FeMnCuNi (Pmmm)
functional: MACE-MPA-0 (machine-learned potential)
remark: not the ground state
modulus of rigidity (Hill average): 76.55 GPa
Hill-averaged Young's modulus: 196.4 GPa
Poisson's ratio (Voigt–Reuss–Hill average): 0.283
longitudinal sound speed in the polycrystalline material: 5.612 km s⁻¹
polycrystalline transverse sound velocity: 3.087 km s⁻¹
Debye temperature from elastic constants: 446.9 K

L12 Ni3Si, with the lattice vectors of PtNi3
functional: PBEsol
net magnetic moment μ: 0.0 μB per atom

In2Al2SbPAs2 (P1), P1 order with 56% unlike pairs
functional: LDA
remark: doubtful: it includes the strain energy of another functional's geometry
energy relative to the Pm ordering: 2.113 meV atom⁻¹

rocksalt niobium monocarbide (Fm-3m, cubic)
functional: rSCAN
mean atomic volume: 11 A^3/atom
experiment: volume = 11.16 Å³/atom (diffraction)